Simulation summary

compound; symmetry; system; measured; theory; result
Sc2TiSiO7; Cm; -; -; rigid-ion Morse (force field); average volume per atom 12.5 Å³ per atom
NaBiS2; R-3m, #166; (11-20) slab, 4.0 Å film; -; r2SCAN meta-GGA; EA 2.43 eV
RbYS2; R-3m, #166; (11-20) slab, 6.1 Å film; -; r2SCAN meta-GGA; surface energy 0.76 J/m²
Sb2Se3; Pnma, #62; nanosheet, 2 layers; Sb2Se3 (orthorhombic, Pbnm setting, Pnma): ionisation energy 5.13 eV ((100) face, XPS valence band edge and secondary electron cut-off); PBE+D3(BJ); VBM depth below vacuum 4.96 eV
hexagonal GaS; -; nanosheet, 2 layers; bulk GaS (P63/mmc): smallest direct gap 2.92 eV (modulated reflectance at room temperature); HSE06@PBE; calculated minimum direct band gap 3.103 eV
InAl2GaAs3Sb; Cm; -; -; MACE-MPA-0 (machine-learned potential); bulk modulus B 59 GPa
GeC; -; nanosheet; -; DFT (PBE); VBM depth below vacuum 4.46 eV
HfZrSi2O8; I-4m2, #119; neutral vacancy on the oxygen sublattice (site 2 of 2), 36-atom cell, from the pure elements; -; DFT (PBE); E_f 5.64 eV